PBE predicts that In2CuSn in P-3m1, No. 164 has an electronic DOS in a window of about ±0.2 eV centered on the Fermi energy of 0.433 states/eV per atom.
SevenNet-l3i5 (machine-learned potential) predicts that CuZnAlAs2 in Pmmm, No. 47 has an atomic volume of 20 Å³ per atom.
PBEsol+D3(BJ) predicts that NaMg4LaSb4 in P2/m, No. 10 has a calculated min. direct gap of 0.516 eV.
PBE predicts that simple cubic germanium in Pm-3m, No. 221 has an electronic DOS in a window of about ±0.4 eV centered on the Fermi energy of 0.481 states/eV per atom and a highest phonon frequency at q = 0 for the cell used in the calculation of 134.4 cm⁻¹.
PBE predicts that β-lithium orthovanadate (uniaxial [010] strain of +0.8%) has a length of lattice vector a of 6.333 angstrom, a cell parameter along the b axis of 5.517 angstrom, a unit-cell edge length c of 4.992 angstrom, a ρ of 2.585 g/cc, a mean distance to the closest neighbouring atom of 1.822 angstrom and a d_min(V–first shell) of 1.725 angstrom. Experimentally, Li3VO4 (Pmn21) has a = 6.326, b = 5.446, c = 4.947 Å (diffraction, on the paper's own axes).
PBE predicts that NaAgClBr in R3m (+1% biaxial strain in the (0001) plane) has a softest optical mode frequency at q = 0 (negative if unstable) of 54.26 cm⁻¹ and an average ε_∞ of 3.630.
PBEsol predicts that Sn5C7Si4 in P3m1, No. 156 has an electronic DOS in a window of about ±0.4 eV centered on the Fermi energy of 0.278 states/eV per atom.
PBE gives ErMn6Al6 in Immm a formation enthalpy of -0.3 eV atom⁻¹.
RPBE+U gives a sheet of Sr2CoO2I2 (remark: doubtful) an ionization potential of 4.2 eV.
PBE+SOC gives cubic germanium monoselenide an atomic volume of 23 Å³ per atom. When GeSe (Pnma) is measured, the volume is 22.91 Å³/atom (diffraction).
GW (G₀W₀@PBE) gives Mg3ZnO4 in Pmmm, No. 47 (uniaxial [100] strain of -1%) a calculated min. direct gap of 5.719 eV.
r2SCAN gives IrCoNiSi6 in I4mm, No. 107 (+1.5% isotropic strain within the (001) plane) an electronic DOS in a window of about ±0.2 eV centered on the Fermi energy of 0.288 states/eV per atom.